monoclinic tungstia (P2<sub>1</sub>/c) by r2SCAN => volume 13.5 A^3/atom [expt.: volume = 13.24 Å³/atom (diffraction)]
ordered GaSe<sub>0.5</sub>S<sub>0.5</sub> (P-6m2), -0.8% axial strain in the [11-20] direction by PBE+D3(BJ) => volume 23.0 A^3/atom
NaMgAs (P4/nmm), -2.4% biaxial strain in the (001) plane by SevenNet-0+D3(BJ) (machine-learned potential) => volume 21.2 A^3/atom [expt.: unstrained NaMgAs (P4/nmm): volume = 23.26 Å³/atom (diffraction)]
beta-Ge3N4 (P63/m) by LDA => volume 12.1 A^3/atom